First-principles data

Crystal	Space group	System	Theory	Remark	Volume [Å³/atom]	expt.
Ta2Sn	P63/mmc	-	LDA	-	18	-
InSe	I4/mmm	-	rev-vdW-DF2	-	25	-
PtTe5	Cmmm	at 1.5 GPa	r2SCAN+rVV10	-	28	-
CsZnTlF4	I4mm	-	r2SCAN+SOC	-	18	-
CsSnFBr2	P21/m	-	HSE06	-	33	-
Zn2Si2P2SbAs	C2	-	PET-OMAD-S+D3(BJ) (machine-learned potential)	-	21	-
ZrAg5	P-62m	-	r2SCAN	-	18	-
TiV2N	P4/nmm	-	SevenNet-l3i5 (machine-learned potential)	-	12	-
HfTiNb2Se8	C2/m	-	HSE06+D3(BJ)	-	21	-
indium(I) selenide (In2Se)	P-3m1	(11-20) in-plane biaxial strain of -1%	PBEsol	-	26	-
NbRh2Hg	I4/mmm	(001) in-plane biaxial strain of +2%	PBEsol	-	16	-
BSi2P	I-42d	under 8 GPa pressure	PBEsol+D3	-	14	-
ordered Hf0.5Ti0.5Si2	C2/m	-	PET-OMAD-S (machine-learned potential)	-	15	-
GdSeF	P4/nmm	-	PBEsol	-	18	-
LaIn2	Fd-3m	-	HSE06	-	27	-
Ti2VSi3	Amm2	at 4 GPa	r2SCAN+D3(BJ)-ATM	-	13	-
Ni6In5Sn	R32	-	BEEF-vdW	-	18	-
MgPb2SnSe4	C2/m	under 2 GPa pressure	PET-OMat-S (machine-learned potential)	-	26	-
Sc2TiRh3	Cmmm	-	MACE-MPA-0 (machine-learned potential)	-	16	-
Sc2Al3	P4/m	-	optB88-vdW	-	19	-
vanadium pentafluoride (VF5)	Cc	under 2 GPa pressure	rVV10	doubtful: two programs disagree under rVV10	13	VF5 (Pnma) at ambient pressure: volume = 14.16 Å³/atom (diffraction)
AuGaS2	R-3m	-	MACE-MPA-0 (machine-learned potential)	-	21	-
SnSi5	I-4m2	under 3 GPa pressure	LDA	-	21	-
NbRhCo4	F-43m	-	MACE-MPA-0 (machine-learned potential)	-	13	-